crystal	space group	system	functional	remark	result	lab value
TaW4Mo	P-3m1	-	WC	-	V/N 16.0 Å³ per atom	-
rhombohedral GeSb2Se4	R-3m	[0001] axis strained uniaxially by -0.75%	DFT (LDA)	-	V/N 24.2 Å³ per atom	-
tetragonal CaZrCu2	P4/mmm	keeping the CaZrIr2 lattice	AM05	-	calculated VBM–CBM gap 0.00 eV	-
1T-HfTe2	P-3m1	at 1 gigapascals	HSE06+D3(BJ)	without LO-TO splitting	ω_max(Γ) 202 cm^-1	-
tetragonal LaCoNiAs2	I-4m2	[001] axis strained uniaxially by -3%	PBEsol+SOC	-	DOS within ~0.2 eV of E_F 0.842 states/eV per atom; largest atomic spin magnetic moment 0.375 μB; maximum absolute site-resolved orbital moment m_orb 0.052 μB	-
cubic MnCo3Se4	P-43m	-	DFT (LDA)	doubtful	V/N 17.2 Å³ per atom	-
cubic TiV2Ru	F-43m	at 6 gigapascals	HISS	-	min. optical phonon freq. at Γ (imag. as negative) 172.5 cm^-1	-
zinc-blende ZnO	-	[001] axis strained uniaxially by -2.4%	PET-OMAD-S (machine-learned potential)	-	V/N 11.8 Å³ per atom	unstrained ZnO (P63mc): volume = 11.80 Å³/atom (diffraction)
tetragonal ReAlSn	P4/nmm	-	DFT-HSE06	-	calculated lowest direct bandgap 1.262 eV	-
monoclinic ordered ZnS0.4Se0.2Te0.4	Cm	+2% biaxial strain in (001), no Poisson relaxation	DFT-HSE06	-	calculated VBM–CBM gap 1.85 eV	-
Cu2SiS3	Cmc21	-	DFT-r2SCAN	-	V/N 17.4 Å³ per atom	-
HgPdAu6	I4/mmm	-	DFT-PBEsol	-	incompressibility 166 GPa	-
orthorhombic AgSn4	Ccce	-	DFT-HSE06	-	ΔH_f 0.12 eV per atom	-
tetragonal Hf2Zr3In	P4/mmm	-	rSCAN	-	DOS within ~0.2 eV of E_F 1.156 states/eV per atom	-
cubic HfRuCoAl	F-43m	-	PBEsol+DMFT	-	maximum PM-phase persistent d-shell moment 0.034 μB; maximum short-time (τ = 0) d-shell moment 1.400 μB; quasi-particle mass in units of the bare band mass 1.230	-
tetragonal Ca2ZnSn	P4/mmm	-	DFT-HSE06	-	calculated VBM–CBM gap 0.00 eV	-
orthorhombic Pb3O4	Pbam	-	r2SCAN-L	-	calculated VBM–CBM gap 1.15 eV	Pb3O4 (red lead, P42/mbc): band gap = 2.14 eV
orthorhombic LuCo2Ge2	Fmmm	-	PBEsol+DMFT	-	maximum PM-phase persistent d-shell moment 0.167 μB; maximum short-time (τ = 0) d-shell moment 1.401 μB; quasi-particle mass in units of the bare band mass 1.319	-
trigonal HfNb2Te6	P-31m	-	HSE06+D3(BJ)	-	min. optical phonon freq. at Γ (imag. as negative) 83.22 cm^-1	-
cubic Na2PbZnF6	Fm-3m	-	DFT-PBEsol	without LO-TO splitting	ω_max(Γ) 506 cm^-1	-
orthorhombic Ti2Ni2Si	Immm	-	r2SCAN+rVV10	-	DOS within ~0.2 eV of E_F 0.854 states/eV per atom	-
monoclinic ordered Cs0.5Rb0.5InI3	Cm	keeping the CsRbIn2Br6 lattice	DFT-r2SCAN	without LO-TO splitting	ω_max(Γ) 213 cm^-1	-
orthorhombic GeHf3C3Sn	Amm2	-	PET-OMat-S (machine-learned potential)	doubtful: the cell is unstable against strain in DFT	polycrystalline shear modulus in the Voigt-Reuss-Hill approximation 27.53 GPa; isotropic Young's modulus in the Voigt–Reuss–Hill (VRH) scheme 75.42 GPa; ν_VRH 0.370; v_L (polycrystal) 3.978 km/s; aggregate shear-wave velocity V_S 1.809 km/s; Debye temperature from elastic constants 228.2 K	-
cubic Nb3CrC4	Pm-3m	biaxially strained by +1% in the (001) plane	DFT-HSE06	without LO-TO splitting	ω_max(Γ) 638 cm^-1	-